Simulation summary

trigonal Sn2ReMoS8 (P3m1), -3% biaxial strain parallel to (0001), zero out-of-plane strain | PBE+D3(BJ) | mean density of states in a window of roughly ±0.4 eV centred on E_F 0.284 states/eV per atom | strain energy per atom 28.41 meV atom⁻¹ | ⟨σ_∥⟩ (tension positive) -8.074 GPa
CO2 (P3221), at 5 GPa | DFT-PBEsol | direction-averaged hole mass m_h (harmonic mean) 1.701 m0
Pb3GeSSe7, two-dimensional structure, lattice parameters set to Sn3GeSSe7 values | DFT-PBEsol | electron work function 5.64 eV
Ga4SeS3, sheet, -1.6% uniaxial strain in its plane, at right angles to a shortest lattice vector | r²SCAN+D3(BJ) (remark: doubtful) | VBM depth below vacuum 6.46 eV
Al2PAs (P3m1) | DFT-PBEsol | direction-averaged hole mass m_h (harmonic mean) 0.328 m0
CsCl-type cesium auride | PET-OMAD-S (machine-learned potential) | atomic volume 36.0 Å³ per atom; vs measured: volume 38.60 Å³/atom (293 K, diffraction)
trigonal AsAlN2 (P3m1), lattice parameters set to InAlN2 values | HSE06+D3(BJ) | calculated bandgap energy 0.00 eV
wolframite nickel tungstate, ε_biax = -1% in the (100) plane | DFT-PBEsol | atomic volume 10.3 Å³ per atom; vs measured: unstrained NiWO4 (P2/c): volume 10.65 Å³/atom (diffraction)
InGa2AlSe4 (P3m1) | HSE06@PBE | calculated bandgap energy 1.50 eV
orthorhombic PtSi (Pnma), -2.4% biaxial strain in the (001) plane | DFT-PBEsol | atomic volume 14.5 Å³ per atom; vs measured: unstrained PtSi (Pnma): volume 14.95 Å³/atom (diffraction)
SnO (Cmce) | r²SCAN+rVV10 | lattice parameter a 4.522 Å | lattice constant b 5.149 Å | cell length c 12.11 Å | ρ 6.346 g/cc | ⟨d_NN⟩ 2.142 Å; vs measured: SnO (P4/nmm): density 6.3 g/cm³
PbCsBrCl2 perovskite (P4/mmm), +2.25% [001] uniaxial strain, lateral dimensions fixed | DFT-PBE | effective mass of electrons 0.24 m0
orthorhombic GaCuAsBr (I212121) | DFT-PBE (remark: doubtful: the gap is so narrow that the bands may be crossed or inverted) | calculated bandgap energy 0.06 eV
W3MoGeSi7 (Pmm2), +2.25% shear strain between [001] and [010] | optB88-vdW | mean density of states in a window of roughly ±0.4 eV centred on E_F 0.162 states/eV per atom | strain energy per atom 3.886 meV atom⁻¹ | τ 3.901 GPa
cubic PbZnEr (F-43m), ε_biax = -1.5% in the (001) plane | DFT-PBEsol (remark: not the ground state) | mean density of states in a window of roughly ±0.2 eV centred on E_F 2.311 states/eV per atom | average Fermi velocity 0.797 10⁵ m/s | spin polarization near E_F -89.76 % | largest on-site spin moment 2.345 μB | strain energy per atom 3.846 meV atom⁻¹ | ⟨σ_∥⟩ (tension positive) -1.713 GPa
cubic Mn3GaN (manganese gallium nitride) (Pm-3m), ε_biax = +1.5% in the (001) plane | DFT (LDA) | total magnetic moment per atom 0.59 Bohr magnetons per atom
γ-dicalcium silicate (Pnma) | DFT-PBEsol | atomic volume 13.6 Å³ per atom; vs measured: volume 13.72 Å³/atom (diffraction)
hexagonal V3NbTa2N6 (P-6), ε_biax = +3% in the (0001) plane | DFT-PBE (remark: doubtful: the average over energy may be far from the value at the Fermi level itself, and can even change the other way) | mean density of states in a window of roughly ±0.4 eV centred on E_F 0.246 states/eV per atom
HfZrTiN3 (P3m1) | DFT-r2SCAN | mean density of states in a window of roughly ±0.2 eV centred on E_F 0.332 states/eV per atom
trigonal PtSnSe4 (P-3m1), uniaxially strained by +1.5% along [11-20] | DFT-PBE | mean density of states in a window of roughly ±0.2 eV centred on E_F 0.178 states/eV per atom
wurtzite cadmium sulfide | BLYP | atomic volume 27.5 Å³ per atom; vs measured: volume 25.12 Å³/atom (diffraction)
trigonal Bi2Mg2Ca (P-3m1) | GW (G0W0@LDA) | calculated bandgap energy 1.05 eV
rhombohedral Hf3SrO6 (R32) | MACE-MPA-0 (machine-learned potential) (remark: without LO-TO splitting) | highest-frequency Γ mode without LO–TO splitting 653 1/cm
tetragonal GaSc2YN4 (I4/mmm), ε_biax = -1% in the (100) plane | DFT (LDA) | calculated bandgap energy 0.34 eV
triclinic Se3As2S11 (P-1), uniaxially strained by -0.8% along [001] | PBE+D3(BJ) (remark: doubtful) | effective mass of electrons 0.52 m0
monoclinic Ni3Pt (C2/m) | MEAM (force field) | atomic volume 12.1 Å³ per atom
tetragonal Zr2NbCN2 (I4mm) | DFT-PBE | ρ 7.299 g/cc | ⟨d_NN⟩ 2.246 Å | lattice parameter a 3.231 Å | cell length c 13.74 Å | mean Nb-site bond distance (CN = 6) 2.277 Å
trigonal InCuNi (P3m1), external pressure of 10 GPa | DFT-PBEsol | mean density of states in a window of roughly ±0.4 eV centred on E_F 0.475 states/eV per atom
orthorhombic FeNbO4 (iron(III) niobate) (F222) | DFT-HSE06 | calculated bandgap energy 2.66 eV; vs measured: FeNbO4 (phase not stated): optical gap 2.05 eV (indirect, photoelectrolysis quantum efficiency)
trigonal Al2GaInP4 (P3m1), ε_biax = +3% in the (0001) plane | GW (G0W0@PBE) | calculated bandgap energy 1.53 eV
monoclinic Mo4S3Te5 (Pm), ε_biax = +3% in the (001) plane | PBE0 | calculated E_g^dir 2.031 eV
cubic Ti2CaGeO6 (Fm-3m), external pressure of 3 GPa | DFT-PBEsol (remark: without LO-TO splitting) | highest-frequency Γ mode without LO–TO splitting 904 1/cm